optB86b-vdW predicts that a sheet of VWMoS6 (on the lattice of NbWMoS6) has a DOS near E_F (about ±0.2 eV) of 0.364 states/eV per atom.
PBEsol predicts that ordered Hf0.5Ti0.5 (C2) has a lattice constant a of 9.456 angstrom, a length of lattice vector b of 5.161 angstrom, a c lattice constant of 5.668 angstrom, a density of 9.788 g/cm³, a mean nearest-neighbour distance of 2.861 angstrom and an angle β between the conventional lattice vectors a and c of 123.6 °.
PBEsol gives Cu3Sn2Sb2 (Cm) an atomic volume of 20 Å3/atom.
PBE+D3(BJ) gives ordered Ta0.5Nb0.5SSe (P3m1) an atomic volume of 20 Å3/atom.
vdW-DF-cx gives TaWN2 (Amm2) (remark: doubtful: it includes the strain energy of another functional's geometry) a heat of formation of -1.0 eV atom⁻¹.
PBE predicts that WCu (R-3m) (-1.5% biaxial strain in the (0001) plane) has a DOS near E_F (about ±0.2 eV) of 0.579 states/eV per atom and a mean magnitude of the group velocity on the Fermi surface of 6.173 10⁵ m/s.
SevenNet-0 (machine-learned potential) predicts that ordered Nb0.5Ta0.5Co (P4/mmm) has an elastic modulus C44 of 15.44 GPa, a Poisson's ratio ν_H in the Hill approximation of 0.447, a longitudinal acoustic velocity (polycrystalline average) of 4.241 km/s, an isotropic aggregate V_S of 1.312 km/s and an elastic-constant Debye temperature T_D of 181.5 K.
MS2 predicts that zinc blende GaBi (F-43m) (-1.6% uniaxial strain along [001]) has a computed E_gap of 0.0 eV.
LDA+SOC gives WC-type VN (remark: doubtful) a DOS near E_F (about ±0.2 eV) of 0.166 states/eV per atom.
PBEsol predicts that Ga2NAs (P3m1) (-1.2% biaxial strain in the (0001) plane) has an atomic volume of 16 Å3/atom.
PBEsol gives Nb2C (Pnma) (+0.75% biaxial strain in the (001) plane) a lattice constant a of 10.93 angstrom, a length of lattice vector b of 3.091 angstrom, a c lattice constant of 4.916 angstrom, a density of 7.908 g/cm³, a mean nearest-neighbour distance of 2.170 angstrom and a minimum distance from C to its nearest neighbors of 2.169 angstrom. In experiments on unstrained Nb2C (β, hexagonal), the density is 7.85 g/cm³ (X-ray density).
PBEsol predicts that PtZrP2 (P4/nmm) (remark: without LO-TO splitting) has a highest Γ-point phonon frequency of 334 1/cm.
GFN1-xTB (tight binding) predicts that TiO2 (Fd-3m) (+1.5% biaxial strain in the (001) plane) has a computed E_gap of 3.1 eV. In the lab, unstrained TiO2 (I41/amd) shows an optical gap of 3.2 eV (the edge, not the first allowed direct transition, at room temperature, by optical absorption).
PBE gives KAgIn2Se4 (I-4) (at 2 GPa) a dilatation ΔV/V of -11.83 %.
PBE predicts that CrNi3Tl2Se4 (P-4m2) (+1% uniaxial strain along [001], other dimensions held) has a mean nearest-neighbour distance of 2.582 angstrom, a minimum distance from Cr to its nearest neighbors of 2.422 angstrom and a longest Cr bond length in the first coordination shell of 2.771 angstrom.
PBEsol gives ordered HfSn0.5Si0.25Ge0.25O4 (P-4m2) (+1.6% uniaxial strain along [110], other dimensions held) a total energy per atom referenced to zero strain of 2.202 meV/atom and a uniaxial stress (+ tensile, − compressive) of 3.935 GPa.